1. IrYGe2 (Cmcm, #63), at 9 GPa: HSEsol (remark: doubtful: the cell may not be fully relaxed) volume per atom 17.7 Å3/atom
2. Zn3MgS2Se2 (Cmm2, #35): GGA-PBEsol density ρ 4.250 g cm⁻³, average nearest-neighbor distance 2.380 Å, cell length a 7.852 Å, length of lattice vector b 7.910 Å, lattice parameter c 5.568 Å, Mg-site bond length averaged over the 4 nearest neighbours 2.480 Å
3. In2S2Se (R-3m, #166): PET-MAD-S 1.6+D3(BJ) (machine-learned potential) volume per atom 23.2 Å3/atom
4. HfGeO4 (hafnium germanate) (Cmmm, #65): GW (G0W0@PBE) calculated direct band gap 3.291 eV
5. CsVCl6 (C2/m): HISS (remark: doubtful) effective mass of electrons 3.48 m0
6. Pb3Y (Pm-3m, #221): HSE calculated band-gap energy 0.00 eV [expt.: band gap = 0 eV (L1_2, a metal, no gap)]
7. hexagonal close-packed magnesium: TPSS (remark: doubtful) DOS near E_F (about ±0.2 eV) 0.375 states/eV per atom
8. HfZnO3 (R-3, #148), at 6 GPa: GGA-PBEsol (remark: doubtful) directionally averaged hole effective mass (harmonic mean) 1.549 m0
9. CdPbSn2S4 (Cmmm, #65): r²SCAN arithmetic mean of the Voigt and Reuss shear moduli 27.70 GPa, VRH Young's modulus 72.55 GPa, isotropic Poisson ratio (VRH) 0.309, isotropic aggregate V_P 4.107 km/s, v_t (polycrystal) 2.158 km/s, Debye temperature from elastic constants 249.4 K
10. CuZrF6 (copper(II) hexafluorozirconate) (R-3, #148): rev-vdW-DF2 net spin moment 0.12 μ_B/atom
11. Sn3Si2 (R-3m), at 2 GPa: GFN1-xTB (tight binding) volume per atom 27.8 Å3/atom
12. Ca2Sr2SiGe (P-4m2): vdW-DF-C09 arithmetic mean of the Voigt and Reuss shear moduli 17.74 GPa, VRH Young's modulus 45.44 GPa, c11 57.21 GPa, c12 32.34 GPa, c13 14.24 GPa
13. Ge5Si7C4 (Pm, #6), at 20 GPa: GGA-PBEsol DOS near E_F (about ±0.4 eV) 0.173 states/eV per atom
14. Ru3WNb2Ti2 (I4mm, #107): optB86b-vdW DOS near E_F (about ±0.4 eV) 0.646 states/eV per atom
15. Li2CdSn (Fm-3m): SevenNet-0 (machine-learned potential) volume per atom 19.2 Å3/atom
16. scheelite-type yttrium orthovanadate (I4_1/a, #88), +2.4% biaxial strain in the (100) plane: r²SCAN calculated band-gap energy 3.07 eV [expt.: unstrained YVO4 (zircon, I41/amd): band gap = 3.8 eV (single crystal, optical absorption and reflectance)]
17. Sn4Pd2Ag (R-3m, #166): PET-OMat-S (machine-learned potential) volume per atom 22.9 Å3/atom
18. C6Cl4O2 (P2_1/c, #14), -0.75% biaxial strain in the (001) plane: r²SCAN+D3(BJ) (remark: doubtful) directionally averaged hole effective mass (harmonic mean) 2.525 m0
19. Ga5Sc4Sr (P4/mmm, #123): GGA-PBEsol E_form -0.57 eV per atom
20. Pb2GeF8 (C2/m, #12): GLLB-SC calculated direct band gap 7.115 eV
21. C10H18Br2N4S2Sn (P-1, #2), +2.4% uniaxial strain along [010]: PET-MAD-S 1.6+D3(BJ) (machine-learned potential) uniaxial normal stress (compression negative) 0.396 GPa
22. Ni15CoFe4 (P4/mmm, #123), at 12 GPa: r²SCAN cell length a 3.448 Å, density ρ 9.398 g cm⁻³, average nearest-neighbor distance 2.438 Å, distance from Ni to its farthest first-shell neighbor 2.444 Å, volume change -5.011 %
23. Ru3Nb (P6_3/mmc, #194): r²SCAN volume per atom 14.5 Å3/atom
24. CuIr2LiO6 (R3, #146), on the lattice of LiIr2AgO6: LAK DOS near E_F (about ±0.2 eV) 0.672 states/eV per atom